Computed values

[AM05] MnRb2Se2 [Ibam, no. 72]: net moment = 1.0 μB/atom
[SevenNet-l3i5 (machine-learned potential)] AuFeV6 [Pm-3, no. 200]: bulk modulus = 176 GPa
[DFT (PBEsol)] As4Se4BrClI2, freestanding sheet, +1.5% uniaxial strain along the shortest lattice vector: lattice constant a = 3.875 Å, lattice constant b = 9.738 Å, mean distance to the nearest neighbour = 2.557 Å, height between the outermost atoms = 6.959 Å, shortest distance from Se to its first shell of neighbours = 2.417 Å, longest distance from Se to its first shell of neighbours = 2.658 Å
[DFT (PBEsol)] Sn2Cu5Ag [Pmm2, no. 25], biaxial ε∥ = +0.8%, (001) plane: volume = 15 Å³/atom
[DFT (PBEsol)] In4PAs3 [P-43m, no. 215], [111] axis strained uniaxially by +1.6%: energy relative to the unstrained cell = 1.829 meV/atom, uniaxial stress, positive in tension = 1.406 GPa
[DFT (PBE)] cubic Sb2Pb2O7, [110] axis strained uniaxially by -2% (remark: doubtful: the cells may differ in a second way, such as a distortion that only some of them made, so their differences needn't come from the stated change): density of states within about 0.4 eV of the Fermi level = 0.225 states/eV per atom
[DFT (r2SCAN)] TaWCo6 [P-6m2]: density of states within about 0.2 eV of the Fermi level = 0.894 states/eV per atom
[HSE06@PBE] Ru4Ge3C [R3, no. 146], [0001] axis strained uniaxially by +0.5% (remark: doubtful: the step to a band edge, which was taken from another method's bands, may not hold here): calculated band gap = 0.4 eV
[hybrid DFT (HSE06)] MoW3Se4Te4 [Pmm2, no. 25]: calculated smallest direct gap = 1.268 eV
[PBE0@PBE] SnGeSi2O8 [Pm], +2.4% uniaxial strain along [001]: calculated band gap = 4.9 eV
[GFN1-xTB (tight binding)] MoWS2Se2 [P3m1, no. 156], (0001)-plane biaxial strain: +2%, cell clamped out of plane: calculated smallest direct gap = 0.434 eV; vs lab value: MoWS2Se2 (alloy, P63/mmc): optical gap 1.74 eV (nanostructure, UV-Vis absorbance)
[DFT (PBEsol)] ZnSiN2 (zinc silicon nitride) [P3m1, no. 156]: lattice constant a = 3.044 Å, lattice constant c = 5.210 Å, density = 4.825 g/cm³, mean distance to the nearest neighbour = 1.781 Å, shortest distance from Zn to its first shell of neighbours = 1.938 Å, longest distance from Zn to its first shell of neighbours = 2.083 Å